DFT results

SnGeSi4 (space group #8) by DFT (PBEsol) -> average volume per atom 23 A^3/atom
TiGe2O6 (space group #162) by DFT (r2SCAN) -> average volume per atom 10 A^3/atom
Au3Sn4 (space group #166) by optB88-vdW -> average volume per atom 25 A^3/atom
HfZrTi2Ni2Ru2 (space group #115) by hybrid DFT (HSE06) -> average volume per atom 15 A^3/atom
In6AlSb7 (space group R3m), -1.5% uniaxial strain along [1-100] by DFT (PBEsol) -> average volume per atom 34 A^3/atom
Ba2Cu6In (space group P-3m1) by WC -> average volume per atom 20 A^3/atom
ZnCdSe4 (space group #14) by SevenNet-l3i5 (machine-learned potential) -> average volume per atom 23 A^3/atom
1T-NbS2 by r2SCAN+rVV10 -> average volume per atom 19 A^3/atom
Ga3Al3N5P (space group #25), -1% uniaxial deformation along [010] by DFT (r2SCAN) -> average volume per atom 12 A^3/atom
AlB2N2P (space group #156) by DFT (r2SCAN) -> average volume per atom 9 A^3/atom
Cu2ZnO4 (space group #227) by DFT (LDA) (remark: doubtful) -> average volume per atom 10 A^3/atom
Ba8LaYO10 (space group #75) by DFT (PBEsol) -> average volume per atom 20 A^3/atom
Ca2I3Br (space group #164) by DFT (r2SCAN) -> average volume per atom 36 A^3/atom
wurtzite ZnSe (space group #186), -1.5% uniaxial deformation along [1-100] by DFT (PBEsol) -> average volume per atom 22 A^3/atom [measured: unstrained ZnSe (P63mc): volume = 22.39 Å³/atom (diffraction)]
Ag8Zr (space group #139) by vdW-DF-cx -> average volume per atom 18 A^3/atom
Zr3GaC (space group Pm-3m) by hybrid DFT (HSE06) -> average volume per atom 18 A^3/atom